First-principles data

[hybrid DFT (HSE06)] tetragonal Na2CaMgAs2 (P-4m2, tetragonal): calculated smallest direct gap = 1.726 eV
[GW (G₀W₀@HSE06)] 3R-MoS2 (R3m, rhombohedral): calculated smallest direct gap = 2.394 eV
[WC] tetragonal K3RbS2 (P-4m2, tetragonal), at 0.5 GPa: calculated smallest direct gap = 2.286 eV
[RS-DDH+SOC] rhombohedral AcRhH6 (R-3m, rhombohedral): calculated smallest direct gap = 3.554 eV
[DD-RSH-CAM] monoclinic Al2SSe2 (Cm, monoclinic): calculated smallest direct gap = 2.795 eV
[hybrid DFT (HSE06)] Ti3S5Se (Cm), on the lattice of Ge3S5Se: calculated smallest direct gap = 0.624 eV
[hybrid DFT (HSE06)] α-CdSO4: calculated smallest direct gap = 5.573 eV
[DSH] rhombohedral Al6WO12 (R-3, rhombohedral), at 4 GPa: calculated smallest direct gap = 5.948 eV
[hybrid DFT (HSE06)] rhombohedral Cd4MgSeTe4 (R3m, rhombohedral): calculated smallest direct gap = 1.393 eV
[hybrid DFT (HSE06)] trigonal ZnHg2SeTe2 (P3m1, trigonal): calculated smallest direct gap = 0.169 eV
[SCAN0] monoclinic AuBS2 (P21, monoclinic): calculated smallest direct gap = 2.372 eV
[HISS] monoclinic Sc3Ga2N5 (C2/m, monoclinic), on the lattice of Sc3In2N5: calculated smallest direct gap = 3.167 eV
[HISS] KScSe2 (R-3m), on the lattice of KScS2: calculated smallest direct gap = 3.607 eV
[HISS] GaAl4P2As3 (I-4m2), +0.75% uniaxial strain along [110]: calculated smallest direct gap = 2.535 eV
[DFT (r2SCAN)] orthorhombic InGa2P3 (Cmc21, orthorhombic), +2.4% biaxial strain in the (100) plane, other dimensions held: calculated smallest direct gap = 1.232 eV
[hybrid DFT (HSE06)] rhombohedral Ca2LaTaO6 (R-3, rhombohedral), +0.8% biaxial strain in the (0001) plane: calculated smallest direct gap = 5.105 eV
[HISS+SOC] tetragonal Y2SiMoO8 (I-4, tetragonal): calculated smallest direct gap = 4.550 eV
[WC] rhombohedral SrZnO2 (R-3m, rhombohedral): calculated smallest direct gap = 2.971 eV; vs observed: SrZnO2 (Pnma): band gap = 3.95 eV (nanostructure, optical absorption edge)
[hybrid DFT (HSE06)] rhombohedral Ga2Al5P7 (R3m, rhombohedral), on the lattice of Ga2Al5As7: calculated smallest direct gap = 2.398 eV
[r2SCAN+D3(BJ)] rhombohedral Al3BP4 (R3m, rhombohedral): calculated smallest direct gap = 1.442 eV
[PBE0] stannite Cu2HgGeS4 (I-42m), -2.25% uniaxial strain along [110], other dimensions held: calculated smallest direct gap = 1.944 eV, energy relative to the unstrained cell = 4.177 meV/atom, uniaxial stress, positive in tension = -2.980 GPa; vs observed: unstrained Cu2HgGeS4 (high-temperature orthorhombic, Pmn21): band gap = 1.6 eV
[HSE06@PBE] orthorhombic RuAl2 (Fddd, orthorhombic), at 2 GPa: calculated smallest direct gap = 1.758 eV
[M06-SX] tetragonal Sc2InGaN4 (P4mm, tetragonal): calculated smallest direct gap = 1.912 eV
[DD-RSH-CAM] trigonal Ir4S3OCl4 (P3m1, trigonal): calculated smallest direct gap = 2.833 eV